Computed values

a learned potential, quasi-harmonic to first order, on a structure that the potential relaxed and DFT didn't run on LaTc2BeSi2 (space group P4/mmm, No. 123) finished: αc (300 K, MLIP) = 11.0 ppm/°C
a learned potential, quasi-harmonic to first order, on a structure that the potential relaxed and DFT didn't run on SmLuCuCoO6 (space group R3, No. 146) finished: αc (300 K, MLIP) = 7.3 ppm/°C
a learned potential, quasi-harmonic to first order, on a structure that the potential relaxed and DFT didn't run on Y3MgRh4 (space group Im-3m, No. 229) finished: αc (300 K, MLIP) = 9.8 ppm/°C
a learned potential, quasi-harmonic to first order, on a structure that the potential relaxed and DFT didn't run on NdNi2As2 (space group I4/mmm) finished: αc (300 K, MLIP) = 12.2 ppm/°C
a learned potential, quasi-harmonic to first order, on a structure that the potential relaxed and DFT didn't run on beta-CrO(OH) (space group Pmn2_1, No. 31) finished: αc (300 K, MLIP) = 5.5 ppm/°C; vs experimental value: linear thermal expansion coefficient = 11 10⁻⁶/K (300 to 700 K, synchrotron X-ray diffraction)
a learned potential, quasi-harmonic to first order, on a structure that the potential relaxed and DFT didn't run on Zr3Nb2Ga3B (space group P6_3/mcm, No. 193) finished: αc (300 K, MLIP) = 5.0 ppm/°C
a learned potential, quasi-harmonic to first order, on a structure that the potential relaxed and DFT didn't run on YCuAl (space group P-62m, No. 189) finished: αc (300 K, MLIP) = 15.3 ppm/°C
a learned potential, quasi-harmonic to first order, on a structure that the potential relaxed and DFT didn't run on ScMoB4 (space group Pbam, No. 55) finished: αc (300 K, MLIP) = 3.8 ppm/°C